Calculated properties

Cs2Rh2NiS4 (space group Cmcm) / DFT (PBEsol) / E_f: -0.7 eV atom⁻¹
tetragonal Co5PbGe (space group P4/mmm) / DFT (r2SCAN) (remark: doubtful: the cell isn't fully relaxed) / theoretical bandgap energy: 0.0 eV
V2MoS8 (space group Cmm2) / r2SCAN+D3(BJ) / DOS within ~0.4 eV of EF: 0.321 states/eV per atom
CaRhFeP2 (space group I-4m2) / TM / DOS within ~0.2 eV of EF: 0.421 states/eV per atom
Ir5Pd (space group P4/mmm) / DFT (PBEsol) / B0: 346 GPa
tetragonal Zr3GeO8 (space group I-42m), +0.8% uniaxial deformation along [001] / PET-OMAD-S (machine-learned potential) / strain energy: 0.595 meV atom⁻¹ / uniaxial stress (tension positive): 2.174 GPa
tetragonal RbAuC2 (space group P4/mmm) / PET-MAD-S 1.6+D3(BJ) (machine-learned potential) / B0: 38 GPa
AlB2-type chromium diboride / DFT (r2SCAN) (remark: doubtful) / volume: 8 Å3/atom [lab value: volume = 7.82 Å³/atom (diffraction)]
rhombohedral Nb2Co3Cu (space group R-3m) / revTPSS / DOS within ~0.2 eV of EF: 1.356 states/eV per atom
Hf2Zr3N4 (space group P-3m1), at 6 GPa / DFT (PBEsol) (remark: doubtful) / DOS within ~0.2 eV of EF: 0.462 states/eV per atom
rutile-type palladium difluoride (space group P4_2/mnm), initially in the rutile phase / PET-MAD-S 1.6 (machine-learned potential) / E_f: -1.2 eV atom⁻¹ [lab value: formation enthalpy = -495 kJ/mol (at 298 K, by solution calorimetry)]
orthorhombic SnO (tin(II) oxide) (space group Pmn2_1), -0.5% (100) biaxial strain / RS-DDH / theoretical direct band gap: 2.822 eV [lab value: unstrained SnO (P4/nmm): smallest direct gap = 2.27 eV]
cubic Cs2KRhCl6 (space group Fm-3m) / DFT (PBEsol) / me*: 0.83 m0
tetragonal Mo4Ru2NiAl9 (space group P4mm) / DFT (PBEsol) / DOS within ~0.4 eV of EF: 0.533 states/eV per atom
trigonal MgPb3Sn2S6 (space group P3m1), -1.5% (0001) biaxial strain / hybrid DFT (HSE06) (remark: doubtful: so small a gap may close between the k-points) / theoretical bandgap energy: 0.0 eV
rhombohedral NaBrF2 (space group R-3m), P = 15 GPa / PBEsol+D3 / theoretical bandgap energy: 0.3 eV
trigonal Ga4N2PAs (space group P3m1), P3m1 configuration, 10% heteroatomic pairs / GAM (remark: doubtful: it includes the strain energy of another functional's geometry) / E_f: 0.0 eV atom⁻¹
cubic CoFe2Si (space group Fm-3m) / DFT (r2SCAN) / DOS within ~0.2 eV of EF: 0.694 states/eV per atom / ⟨vF⟩: 4.331 10⁵ m/s / degree of spin polarisation around EF: -52.27 % / max. atomic spin moment ms: 2.342 μB
cubic InCr4NiSe8 (space group F-43m), +2.25% uniaxial deformation along [001] / BEEF-vdW (remark: doubtful) / theoretical bandgap energy: 0.0 eV
hexagonal MgS (magnesium monosulfide) (space group P6_3mc), P63mc starting geometry / vdW-DF-cx (remark: doubtful: it includes the strain energy of another functional's geometry) / E − E(P3m1): -1.90 meV atom⁻¹
Ga4Sb3As7 (space group R3) / DFT-LDA (remark: doubtful: it includes the strain energy of another functional's geometry) / E_f: 0.0 eV atom⁻¹
triclinic C12H10Cl2CdN2O4 (space group P-1) / DFT-LDA (remark: doubtful: it includes the strain energy of another functional's geometry) / E_f: -0.5 eV atom⁻¹
hexagonal KAt (potassium astatide) (space group P6_3/mmc) / hybrid DFT (HSE06) / ρ: 3.392 g/cm^3 / mean distance to the closest neighbouring atom: 3.595 Å / a-axis lattice constant: 6.227 Å / lattice parameter c: 7.262 Å / shortest distance between potassium and a neighbouring atom: 3.595 Å
monoclinic In3GaTeSe2S (space group Cm), Cm configuration, 50% heteroatomic pairs / PET-OMAD-S (machine-learned potential) (remark: doubtful: it includes the strain energy of another functional's geometry) / ΔE vs. Pm order: 4.620 meV atom⁻¹